Computed values

Compound  Space group  Case  Functional  Average volume per atom [Å³/atom]  experimental value
GeSi$_2$  P3m1, #156  -2% strain applied along the [0001] axis  GFN1-xTB (tight binding)  22.5  -
lanthanum manganese ruthenium silicide (LaMnRuSi$_2$)  I-4m2, #119  -  DFT (PBEsol)  17.1  -
B2 MgAu  Pm-3m, #221  -  PET-OMat-S (machine-learned potential)  18.0  volume = 17.48 Å³/atom (diffraction)
selenium  Pm-3m, #221  -  SevenNet-l3i5 (machine-learned potential)  22.6  Se (P21/c): volume = 30.28 Å³/atom (diffraction)
niobium disulfide  R3m, #160  P = 8 GPa  PBE+D3(BJ)  16.6  -
Ga$_3$Al$_3$P$_4$As$_2$  Pmm2, #25  -1% strain applied along the [010] axis  DFT (PBE)  21.6  -
WZrS2Te2  P-6m2  -  r2SCAN+D3(BJ)  23.8  -
gallium aluminum arsenide (GaAlAs$_2$)  P-4m2, #115  -  GFN1-xTB (tight binding)  22.8  -